Calculated properties

cuprite (Cu2O) | r²SCAN | density: 6.15 g/cc | energy above the convex hull of competing phases: 36 meV/atom [observed: density 6 g/cm³ (293 to 298 K)]
TiPt2Cu (space group I4/mmm) | r2SCAN+rVV10 | total magnetic moment per atom: 0.00 μB per atom
orthorhombic Zn2BeO3 (space group Imm2) | HSE06 | E_f: -1.91 eV atom⁻¹
RbAu3Se2 (space group P-3m1) | r2SCANh | E_f: -0.53 eV atom⁻¹
monoclinic RbLaW2O8 (space group C2/m) | r2SCAN+rVV10 | average volume per atom: 14.5 Å3/atom [observed: volume 14.68 Å³/atom (diffraction)]
B2 FeCo (space group Pm-3m) | r²SCAN | compression modulus: 201 GPa [observed: bulk modulus 188 GPa (300 K)]
orthorhombic Ca3Ag3In8 (space group Immm) | r²SCAN | compression modulus: 54 GPa
pyrochlore Y2V2O7 | r²SCAN | shear modulus: 95 GPa | elastic modulus: 247 GPa
monoclinic HfO2 | HSE06 | calculated E_g: 5.71 eV [observed: band gap 5.8 eV (monoclinic)]
tetragonal NiPd3 (space group I4/mmm) | r²SCAN | particle elongation (Gibbs–Wulff construction): 1 | flatness of the equilibrium crystal habit: 1 | area-weighted mean surface energy from the Wulff construction: 1.58 J m⁻² | 5 nm particle formation energy: 0.199 eV atom⁻¹ | sphericity of the Wulff shape: 0.93
orthorhombic Y5Si4(101) slab (space group Pnma) | r²SCAN | work function: 3.31 eV
γ-Bi2MoO6 | r2SCAN+rVV10 | compression modulus: 59 GPa
monoclinic ordered ZnSnAs1.5P0.5(010) slab (space group C2) | r²SCAN | surface energy σ: 0.81 J m⁻²
monoclinic BaGa2As2 (space group P21/c) | HSE06 | calculated minimum direct band gap: 1.86 eV
triclinic CaMn4O8 (space group P-1) | r²SCAN | average volume per atom: 12.5 Å3/atom
orthorhombic Ag4As2O5(101) slab (space group Pnna) | r²SCAN | ionization potential: 5.77 eV
tetragonal PrHfPt (space group P4/nmm) | r²SCAN | shear modulus: 30 GPa | elastic modulus: 81 GPa
PtSiSb (space group Pbca) | HSE06 | calculated E_g: 0.38 eV
monoclinic Ba3In4Bi4 (space group C2/m) | r2SCAN+rVV10 | density: 6.72 g/cc | energy above the convex hull of competing phases: 48 meV/atom | cohesive energy: 3.14 eV atom⁻¹ | N(E_F): 0.03 per eV per atom
PuIn7 (space group Fm-3m) | r²SCAN | calculated E_g: 0.00 eV
Ti3Cu4Al2 (space group P-3m1), (0001) surface | r²SCAN | surface energy σ: 2.00 J m⁻²
hexagonal NbSi2, N interstitial (N_i) | r²SCAN | binding energy of an extra nitrogen atom to the host lattice: -1.37 eV | relaxation volume of one N interstitial: 8.9 Å³ | change in total magnetization of the cell upon insertion of one N atom: 0.00 Bohr magnetons
InB3O6 (space group C2) | r²SCAN | E_f: -2.37 eV atom⁻¹
pyrite-type Ir3Te8 (space group R-3) | r2SCAN+rVV10 | particle elongation (Gibbs–Wulff construction): 1.07 | flatness of the equilibrium crystal habit: 1 | percentage of total facet area from the dominant form in the equilibrium morphology: 22 % | area-weighted mean surface energy from the Wulff construction: 0.856 J m⁻² | 5 nm particle formation energy: -0.136 eV atom⁻¹ | sphericity of the Wulff shape: 0.96